Simulation summary

B2 ScZn in #221 by PET-OMat-S (machine-learned potential) => volume per atom 18.9 A^3/atom; vs measured: volume 18.80 Å³/atom (diffraction)
NaLiScMnSe$_{4}$ in #10 by PBEsol+SOC (remark: doubtful: it includes the strain energy of another functional's geometry) => ΔH$_{mix}$ relative to Li$_{2}$ScMnSe$_{4}$ (P2/m) and Na$_{2}$ScMnSe$_{4}$ (P2/m) 22.36 meV atom⁻¹
rock-salt SnTe in Fm-3m by PET-OMAD-S (machine-learned potential) => G$_{Hill}$ 21.67 GPa, aggregate Young's modulus Y (VRH) 55.76 GPa, elastic modulus C$_{11}$ 123.2 GPa, elastic modulus C$_{12}$ 3.70 GPa, elastic modulus C$_{44}$ 9.21 GPa, highest Gamma-point phonon wavenumber of the calculated cell 77.02 cm-1; vs measured: shear modulus 19.7 GPa (ultrasonic pulse echo), Young's modulus 51.2 GPa (ultrasonic pulse echo), C11 109.3 GPa (cubic, 293 K), C12 7.5 GPa (298 K), C44 11.72 GPa (298 K)
CdZn$_{4}$Te$_{5}$ in #160 by SevenNet-l3i5 (machine-learned potential) => lowest optical phonon frequency at Γ (imaginary shown as negative) 25.09 cm-1